Computed values

Compound & Space group & System & Theory & Remark & Result & measured \\
\hline
Ga$_{2}$SSe$_{2}$ & Imm2, No. 44 & (001)-plane biaxial strain: +1% & HSE06 & - & calculated minimum direct band gap 2.440 eV & - \\
kesterite Cu$_{2}$ZnSnSe$_{4}$ & - & (100)-plane biaxial strain: -0.5% & B3LYP & - & calculated minimum direct band gap 1.055 eV & unstrained Cu2ZnSnSe4 (kesterite, I-4): band gap 1.05 eV (direct, at zone centre, diffuse reflectance and transmission) \\
CN & Pnnm, No. 58 & +2.4% (010) biaxial strain, out-of-plane dimension fixed & mBJ & doubtful: the cell may not be fully relaxed & calculated minimum direct band gap 4.958 eV & - \\
chalcopyrite ZnSnAs$_{2}$ & I-42d, No. 122 & (001)-plane biaxial strain: +0.5% & HSE12s & - & calculated minimum direct band gap 0.787 eV; energy difference ΔE with respect to the unstrained lattice 0.297 meV per atom; average in-plane normal stress (+ tensile, − compressive) 0.469 GPa & unstrained ZnSnAs2 (I-42d): band gap 0.7 eV \\
AgBO2 & I-42d & - & HSE06 & - & calculated minimum direct band gap 3.356 eV & - \\
ordered LiSrP$_{0.5}$Sb$_{0.5}$ & P-6m2, No. 187 & - & DD-r2SCANH & - & calculated minimum direct band gap 2.047 eV & - \\
BeHg3S4 & I-42m & - & HSE06 & - & calculated minimum direct band gap 1.413 eV & - \\
Ba$_{2}$MgF$_{6}$ & I4/mmm, No. 139 & - & HSE06 & - & calculated minimum direct band gap 9.022 eV & - \\
ZrSe$_{2}$I$_{2}$ & C2/m, No. 12 & (001)-plane biaxial strain: +1% & evGW@r2SCAN & - & calculated minimum direct band gap 2.637 eV & - \\
Mg$_{6}$S$_{5}$Te & Cm, No. 8 & - & HSE06 & - & calculated minimum direct band gap 2.673 eV & - \\
SnZr$_{2}$S$_{2}$Se$_{4}$ & C2, No. 5 & - & HSE06+D3(BJ) & - & calculated minimum direct band gap 0.805 eV; directionally averaged hole effective mass (harmonic mean) 0.444 m0 & - \\
ordered Hg$_{0.75}$Zn$_{0.25}$Se & R3m, No. 160 & - & CAM-B3LYP & - & calculated minimum direct band gap 2.503 eV & - \\
ordered Sc$_{0.2}$In$_{0.6}$Al$_{0.2}$N & R3m, No. 160 & +3% [1-100] uniaxial strain & r2SCAN & - & calculated minimum direct band gap 0.730 eV & - \\
LiZn$_{2}$AlO$_{4}$ & I-42m, No. 121 & - & HSE06 & - & calculated minimum direct band gap 4.349 eV & - \\
zinc-blende SiGe & F-43m & +1% biaxial strain in the (111) plane & LDA & - & calculated minimum direct band gap 1.449 eV & - \\
bcc SF$_{6}$ & Im-3m, No. 229 & - & PBEsol+D3(BJ) & - & calculated minimum direct band gap 5.695 eV & - \\
Tl$_{2}$ZrCl$_{4}$IBr & Cm, No. 8 & (001)-plane biaxial strain: +3% & HSE06 & - & calculated minimum direct band gap 3.655 eV & - \\
LiRhS$_{2}$ & P-3m1, No. 164 & under +3% shear between [0001] and [1-100] & HSE06 & - & calculated minimum direct band gap 2.134 eV & - \\
ordered Mg$_{0.25}$Cd$_{0.5}$Hg$_{0.25}$Te & P-42m, No. 111 & at a pressure of 2 GPa & SG4 & - & calculated minimum direct band gap 0.793 eV & - \\
NaRa$_{2}$O$_{6}$Br & Fm-3m, No. 225 & - & N12-SX & - & calculated minimum direct band gap 2.891 eV & - \\
AuBO2 & C2/c & - & HSE06+D3 & - & calculated minimum direct band gap 3.111 eV & - \\
wurtzite CdTe & P63mc & +2% biaxial strain in the (11-20) plane & r2SCANh+SOC & - & calculated minimum direct band gap 1.299 eV; energy difference ΔE with respect to the unstrained lattice 5.572 meV per atom; average in-plane normal stress (+ tensile, − compressive) 1.277 GPa & CdTe (wurtzite, P63mc): band gap 1.53 eV (nanostructure, micro-photoluminescence) \\
Ca$_{2}$Sn$_{3}$O$_{8}$ & C2/m, No. 12 & +1% [010] uniaxial strain & optB88-vdW & - & calculated minimum direct band gap 2.467 eV & - \\
CsZnAs & C2/m & at 1 GPa & HSE06 & - & calculated minimum direct band gap 1.822 eV & - \\